Simulation summary

With PBEsol, we obtain for Sr2HfTiO6 (P4/mmm) (remark: doubtful) a formation energy from the elements of -3.33 eV atom⁻¹.
With r²SCAN+rVV10, we obtain for a sheet of W2SeS3 (remark: doubtful: it includes the strain energy of another functional's geometry) a formation energy from the elements of -0.80 eV atom⁻¹.
With PET-OMat-S (machine-learned potential), we obtain for Zr3W3Al2C4 (P3m1) a formation energy from the elements of -0.45 eV atom⁻¹.
With PET-OMAD-S (machine-learned potential), we obtain for intermetallic CuIn (Pm-3m) a formation energy from the elements of 0.14 eV atom⁻¹.
With PBEsol, we obtain for Cd2SbCl (P3m1) a formation energy from the elements of -0.29 eV atom⁻¹.
With PBE, we obtain for layered LiNiO2 (R-3m) (remark: doubtful: it includes the strain energy of another functional's geometry) a formation energy from the elements of -1.29 eV atom⁻¹. When it is measured, the formation enthalpy is -593.2 kJ/mol (powder, 298 K, high-temperature oxide melt drop solution calorimetry).
Calculations on FeCo2PtB4 (iron cobalt platinum boride) (Pm) with PBEsol yield a formation energy from the elements of -0.33 eV atom⁻¹.
Calculations on Sc3B5N8 (C2) with BLYP (remark: doubtful: it includes the strain energy of another functional's geometry) yield a formation energy from the elements of -1.39 eV atom⁻¹.
Calculations on In2Ga3As5 (C2) with PBE+D3(BJ) (remark: doubtful: it includes the strain energy of another functional's geometry) yield a formation energy from the elements of -0.25 eV atom⁻¹.
Calculations on Hf2CSi (Imm2) with LAK (remark: doubtful: it includes the strain energy of another functional's geometry) yield a formation energy from the elements of -0.21 eV atom⁻¹.
With PBE, we obtain for Sr2TiSnO6 (strontium titanium tin oxide) (Fm-3m) a formation energy from the elements of -2.63 eV atom⁻¹.
Calculations on intermetallic LiNiGa2 (Fm-3m) with vdW-DF2 yield a formation energy from the elements of -0.23 eV atom⁻¹.